Calculated properties

Within r²SCAN, Cs$_{5}$Pb$_{3}$F$_{15}$ (R3m) is found to have a net magnetic moment μ of 0.00 Bohr magnetons per atom.
VI$_{2}$Br (C2/m) was studied in r²SCAN+rVV10 (remark: the magnetic order is undecided), where its net magnetic moment μ equals 0.50 Bohr magnetons per atom.
Within r²SCAN, AgUF6 (P42/mcm) is found to have a density of 6.36 g/cm³ and an E$_{coh}$ of 4.87 eV/atom.
Within r²SCAN+U+rVV10, α-CrO(OH) (R3m) is found to have an E$_{form}$ of -1.91 eV/atom. Experimentally, Cr2O3(H2O) (phase not stated) has a formation enthalpy of -358 kcal/mol, or -1.94 eV/atom (298 K).
Lu$_{2}$ZnO$_{4}$ (Fd$\bar{3}$m) was studied in HSE06, where its V/N equals 13.6 Å³/atom.
Within r²SCAN, NaCr$_{2}$H$_{6}$ (Fm$\bar{3}$m) is found to have a calculated E$_{gap}$ of 0.00 eV.
Within a learned potential, harmonic, on a structure that the potential relaxed and DFT didn't, SbPO2F4 (C2) is found to have a lowest Γ-point optical phonon frequency from a machine-learned potential (negative if imaginary) of 45 cm⁻¹, a highest Γ-point phonon frequency without LO-TO splitting (machine-learning potential) of 1241 cm⁻¹, a minimum phonon frequency over cell-doubling q-points with a machine-learned interatomic potential (negative values denote imaginary frequencies) of -35 cm⁻¹, a most negative phonon frequency (MLIP, 0 if no imaginary modes) of -35 cm⁻¹ and an upper limit of the phonon spectrum predicted by an ML potential of 1386 cm⁻¹.
PdSnS (P2$_{1}$3) was studied in PBE, where its calculated minimum vertical gap between the valence and conduction bands equals 0.40 eV.
LuCrF$_{5}$ (P4/mmm) was studied in r²SCAN, where its net magnetic moment μ equals 0.00 Bohr magnetons per atom.
cubic BaSnO3 (Pm-3m) was studied in r²SCANh, where its calculated minimum vertical gap between the valence and conduction bands equals 3.00 eV, its bandgap calculated with spin–orbit coupling (SOC) equals 2.54 eV, its density equals 7.23 g/cm³ and its energy relative to competing phases equals -38 meV atom⁻¹. Experiment gives BaSnO3 (Pm-3m) a smallest direct gap of 3.5 eV (single crystal, onset of direct absorption, approximate, ellipsometry), a band gap of 3.1 eV (perovskite) and a density of 7.23 g/cm³ (cubic, calculated from lattice constant).
CaCo2O4 (I41/a) was studied in r²SCAN+U, where its net magnetic moment μ equals 0.00 Bohr magnetons per atom.
Pd$_{5}$Ag$_{2}$ZnSn$_{2}$ (C2/m) was studied in r²SCAN, where its E$_{form}$ equals -0.41 eV/atom.
Within r²SCAN+D4, HgAuSI (P2$_{1}$/m) is found to have a density of 7.72 g/cm³.
tetragonal NdVO$_{4}$ was studied in r²SCAN, where its V/N equals 14.5 Å³/atom. Measurements on NdVO4 (I41/amd) find a volume of 14.39 Å³/atom (diffraction).
Within r²SCAN+rVV10, Mn$_{2}$O(PO$_{4}$) (C2/c) is found to have a largest atomic magnetic moment of 4.12 μB, a volume magnetization μ$_{0M}$ of 0.00 T and a FM stabilisation energy against the most favourable competing order of -55.6 meV per magnetic atom.
ScB$_{3}$C (Pbam) was studied in r²SCAN, where its density equals 3.04 g/cm³, its energy relative to competing phases equals 291 meV atom⁻¹, its E$_{coh}$ equals 6.33 eV/atom and its density of states at the Fermi level equals 0.27 per eV per atom.
Mg$_{3}$H(BH$_{4}$)$_{5}$ (Cc) was studied in r²SCAN, where its density equals 0.86 g/cm³, its energy relative to competing phases equals 16 meV atom⁻¹ and its E$_{coh}$ equals 3.17 eV/atom.
Within r²SCAN+U, beta-VO(PO4) (Pnma) is found to have a density of 3.23 g/cm³ and an energy relative to competing phases of -64 meV atom⁻¹.
Within r²SCAN, Eu$_{2}$CdN$_{2}$ (I4/mmm) is found to have a density of 8.32 g/cm³, an energy relative to competing phases of 72 meV atom⁻¹, an E$_{coh}$ of 3.81 eV/atom and a density of states at the Fermi level of 1.06 per eV per atom.
Eu$_{3}$SbBr$_{3}$ (Pm$\bar{3}$m) was studied in r²SCAN, where its V/N equals 36.0 Å³/atom.
Cd$_{2}$ZnTe$_{3}$ (R3m) was studied in rev-vdW-DF2, where its density equals 5.63 g/cm³ and its energy relative to competing phases equals 18 meV atom⁻¹.
Within r²SCAN, Na$_{4}$Ni$_{3}$ScO$_{8}$ (C2/m) is found to have an E$_{form}$ of -1.79 eV/atom.
Cs$_{3}$TlPoS (P$\bar{1}$) was studied in optB86b-vdW, where its E$_{form}$ equals -0.90 eV/atom.
Within r²SCAN, RbLuCdF$_{6}$ (P$\bar{6}$) is found to have a V/N of 13.3 Å³/atom.